First-principles data

r2SCAN+U+rVV10 run on F9Mn2Rb3 in C2 (remark: the magnetic order is undecided) finished: largest site-resolved magnetic moment = 3.22 μB, μ_0M_s = 0.42 T, energy of the lowest non-ferromagnetic order relative to the ferromagnetic state = 0.1 meV per magnetic atom
r2SCAN+U run on Mn7O16Si in P2/c (remark: the magnetic order is undecided) finished: largest site-resolved magnetic moment = 2.55 μB, μ_0M_s = 0.16 T, energy of the lowest non-ferromagnetic order relative to the ferromagnetic state = -9 meV per magnetic atom
r²SCAN run on Mn3Ni2O8 in C2/m finished: largest site-resolved magnetic moment = 2.47 μB, μ_0M_s = 0.46 T, energy of the lowest non-ferromagnetic order relative to the ferromagnetic state = -91 meV per magnetic atom
r²SCAN run on MnW in Pm-3m finished: largest site-resolved magnetic moment = 2.24 μB, μ_0M_s = 0.56 T, absolute value of the spin polarization at EF = 63 %, energy of the lowest non-ferromagnetic order relative to the ferromagnetic state = 19 meV per magnetic atom
r²SCAN run on W2CoNiSi2 in Cmcm finished: largest site-resolved magnetic moment = 0.57 μB, μ_0M_s = 0.00 T, absolute value of the spin polarization at EF = 0.0 %, energy of the lowest non-ferromagnetic order relative to the ferromagnetic state = -2 meV per magnetic atom
r²SCAN run on FeMnO3 in C2/m finished: largest site-resolved magnetic moment = 3.44 μB, μ_0M_s = 0.00 T, energy of the lowest non-ferromagnetic order relative to the ferromagnetic state = -298 meV per magnetic atom
HSE06 run on samarium manganite in P63cm (remark: 4f moments left out) finished: largest site-resolved magnetic moment = 3.24 μB, μ_0M_s = 0.24 T, energy of the lowest non-ferromagnetic order relative to the ferromagnetic state = -28 meV per magnetic atom
r2SCAN+U run on BeF6Fr2V in Pmc21 finished: largest site-resolved magnetic moment = 2.17 μB, μ_0M_s = 0.00 T, energy of the lowest non-ferromagnetic order relative to the ferromagnetic state = -221 meV per magnetic atom
r²SCAN run on Li2Mn3B2O7 in Cc finished: largest site-resolved magnetic moment = 3.93 μB, μ_0M_s = 0.00 T, energy of the lowest non-ferromagnetic order relative to the ferromagnetic state = -173.4 meV per magnetic atom
r2SCAN+U run on Na3Ni3O8Sn in C2/m (remark: the magnetic order is undecided) finished: largest site-resolved magnetic moment = 1.03 μB, μ_0M_s = 0.07 T, energy of the lowest non-ferromagnetic order relative to the ferromagnetic state = -3 meV per magnetic atom
r2SCAN+rVV10 run on EuSiF6 in P42/mcm (remark: the magnetic order is undecided) finished: largest site-resolved magnetic moment = 6.75 μB, μ_0M_s = 0.82 T, energy of the lowest non-ferromagnetic order relative to the ferromagnetic state = 0.0 meV per magnetic atom
r2SCAN+U run on CoO2Rb in Pna21 finished: largest site-resolved magnetic moment = 2.69 μB, μ_0M_s = 0.00 T, energy of the lowest non-ferromagnetic order relative to the ferromagnetic state = -275 meV per magnetic atom
r²SCAN run on W2Co3Si in Cmcm (remark: the magnetic order is undecided) finished: largest site-resolved magnetic moment = 0.75 μB, μ_0M_s = 0.00 T, absolute value of the spin polarization at EF = 0.0 %, energy of the lowest non-ferromagnetic order relative to the ferromagnetic state = -3 meV per magnetic atom
r²SCAN run on CuFe2S3 in Cc finished: largest site-resolved magnetic moment = 3.24 μB, μ_0M_s = 0.00 T; vs measured: CuFe2S3 (orthorhombic cubanite, Pnma): ordered moment 3.2 μB (single crystal, for Fe, neutron diffraction)
r²SCAN run on BeCu2Mn in Fm-3m finished: largest site-resolved magnetic moment = 3.63 μB, μ_0M_s = 0.95 T, absolute value of the spin polarization at EF = 29 %, energy of the lowest non-ferromagnetic order relative to the ferromagnetic state = 67.1 meV per magnetic atom
r²SCAN run on CPU2 in R-3m finished: largest site-resolved magnetic moment = 1.80 μB, μ_0M_s = 0.00 T, absolute value of the spin polarization at EF = 0.0 %, energy of the lowest non-ferromagnetic order relative to the ferromagnetic state = -43 meV per magnetic atom
r²SCAN run on Co7Ni in P4/nmm finished: largest site-resolved magnetic moment = 2.00 μB, μ_0M_s = 1.84 T, absolute value of the spin polarization at EF = 62 %, energy of the lowest non-ferromagnetic order relative to the ferromagnetic state = 8 meV per magnetic atom
r²SCAN run on Co4GaS8 in F-43m (remark: the magnetic order is undecided) finished: largest site-resolved magnetic moment = 0.12 μB, μ_0M_s = 0.05 T, absolute value of the spin polarization at EF = 56 %, energy of the lowest non-ferromagnetic order relative to the ferromagnetic state = 4 meV per magnetic atom